{"compound": "NbTiSi₄", "space_group": "No. 38", "method": "MS2", "density of states within about 0.2 eV of the Fermi level [states/eV per atom]": 0.394}
{"compound": "CuCo₂InO₄", "space_group": "No. 12", "method": "DFT (PBE)", "volume [Å³/atom]": 11.2}
{"compound": "orthorhombic SrSnO₃", "space_group": "No. 62", "measured": "volume 13.13 Å³/atom (diffraction)", "method": "DFT (PBE)", "volume [Å³/atom]": 13.7}
{"compound": "ordered Cd₀.₅Zn₀.₅WO₄", "space_group": "No. 3", "system": "uniaxially strained by +0.8% along [001]", "method": "DFT (PBE)", "lattice constant a [Å]": 4.896, "lattice constant b [Å]": 5.948, "lattice constant c [Å]": 5.091, "density [g/cm³]": 7.545, "mean distance to the nearest neighbour [Å]": 1.908, "shortest distance from W to its first shell of neighbours [Å]": 1.802}
{"compound": "SnSe", "space_group": "No. 216", "method": "PBEsol0", "remark": "doubtful: it includes the strain energy of another functional's geometry", "energy relative to the rocksalt structure [meV/atom]": 356.5}
{"compound": "K₂Ca₂AsBi", "space_group": "No. 99", "method": "DFT (PBEsol)", "remark": "without LO-TO splitting", "top optical phonon [cm-1]": 208}
{"compound": "rhombohedral LaGaO₃", "space_group": "No. 167", "system": "(0001)-plane biaxial strain: +0.75%", "method": "DFT (PBEsol)", "lowest optical phonon at the zone centre (negative if imaginary) [cm⁻¹]": 34.67}
{"compound": "CuH₂AsO₄", "space_group": "No. 33", "system": "uniaxially strained by -1% along [010]", "method": "PET-OMAD-S (machine-learned potential)", "volume [Å³/atom]": 12.1}
{"compound": "InGaBAs₃", "space_group": "No. 156", "method": "SevenNet-l3i5 (machine-learned potential)", "lowest optical phonon at the zone centre (negative if imaginary) [cm⁻¹]": 43.56}
{"compound": "PbSnCTe", "space_group": "No. 160", "system": "uniaxially strained by +2% along [11-20]", "method": "rev-vdW-DF2", "density of states within about 0.2 eV of the Fermi level [states/eV per atom]": 0.331, "uniaxial stress, positive in tension [GPa]": 1.195}
{"compound": "Zr2Co21B6", "space_group": "Fm-3m", "method": "DFT-LDA", "net moment [μB/atom]": 0.62}
{"compound": "Hf₂Si₄C₃Ge₃", "space_group": "No. 156", "method": "PET-OMAD-S (machine-learned potential)", "volume [Å³/atom]": 17.2}